First-principles data

Al5 Ir6 Li1 (Cmmm) (+0.5% [001] uniaxial strain) was studied in PET-OMat-S (machine-learned potential), where its volume equals 13.5 Å³/atom.

Fe2 Sn1 Ti1 (P4/mmm) was studied in r2SCAN, where its volume equals 13.5 Å³/atom. In experiments on Fe2 Sn1 Ti1 (Fm-3m), the volume is 13.96 Å³/atom (diffraction).

Cs2 H2 S1 Se1 (P-1) (100% unlike-species pairs, P-1 ordering) was studied in r2SCAN, where its volume equals 32.4 Å³/atom.

Within r2SCAN, SrHfP2O8 (P-3m1) is found to have a volume of 13.8 Å³/atom.

Within r²SCAN+D3(BJ), Bi9 Cd4 Sr9 (Pbam) (under biaxial strain of +1% in the (010) plane) is found to have a volume of 34.8 Å³/atom.

Within PET-OMat-S (machine-learned potential), Bi1 Ni1 Pd6 (P4/mmm) (-1% [001] uniaxial strain) is found to have a volume of 16.0 Å³/atom.

Within HSE06+D3, C8H8Br4 (P21/c) (under biaxial strain of +1.5% in the (001) plane) is found to have a volume of 14.1 Å³/atom. When unstrained C8H8Br4 (P21/c) is measured, the volume is 13.40 Å³/atom (173 K, diffraction).

Within r2SCAN, Ge2 Li1 (R-3m) is found to have a volume of 19.7 Å³/atom.

Ge1 O2 (Pbca) was studied in MACE-MPA-0 (machine-learned potential), where its volume equals 10.1 Å³/atom. In experiments on Ge1 O2 (P42/mnm), the volume is 9.22 Å³/atom (diffraction).

CdI2-type SiS2 (at p = 8 GPa) was studied in HSE06+D3, where its volume equals 15.6 Å³/atom. When SiS2 (I-42d) at ambient pressure is measured, the volume is 21.34 Å³/atom (diffraction).

Ce2 Cl1 N1 O1 (P3m1) was studied in SevenNet-l3i5 (machine-learned potential), where its volume equals 19.6 Å³/atom.

Al2 S4 Te1 (C2/m) was studied in r²SCAN+D4, where its volume equals 23.5 Å³/atom.

Within rSCAN, Cr1 Pd2 (Fmmm) is found to have a volume of 14.5 Å³/atom.

Within PBEsol, Ag5 Au2 Sb1 Sn1 (Imm2) is found to have a volume of 19.2 Å³/atom.

I4 K2 Mg1 (Cmmm) was studied in HSE06, where its volume equals 47.1 Å³/atom.

Within PBEsol, Cr7 V1 (P4/mmm) is found to have a volume of 11.3 Å³/atom.

Within r2SCAN, Bi1 La1 Na2 Se4 (P2/m) is found to have a volume of 27.7 Å³/atom.

ZrV2N (P4/nmm) was studied in vdW-DF2, where its volume equals 13.8 Å³/atom.

HfCoC2 (P4/nmm) was studied in PBEsol, where its volume equals 9.7 Å³/atom.

B1 Mn6 Si2 (P-62m) (spin-restricted) was studied in r²SCAN-L, where its volume equals 10.3 Å³/atom.

Within r2SCAN, Ag1 Au1 Ni2 Sn4 (P2/m) is found to have a volume of 19.6 Å³/atom.

Cd2 Sn1 Te5 Zn2 (Cm) (53% unlike-species pairs, Cm ordering) was studied in r2SCAN, where its volume equals 33.7 Å³/atom.

CsUO3Br (P21/m) (+2% uniaxial strain along [010]) was studied in PET-MAD-S 1.6 (machine-learned potential), where its volume equals 24.5 Å³/atom.

Within GAM, C1 Cl6 Se1 Sr6 (P4/mmm) is found to have a volume of 31.1 Å³/atom.